At the PBEsol level, AgLi3 in Fm-3m shows a lattice constant a of 6.398 Å, a density of 3.264 g/cm³, a mean distance to the nearest neighbour of 2.770 Å and a shortest distance between two atoms of 2.770 Å. When it is measured, a = 6.515 Å (X-ray powder diffraction).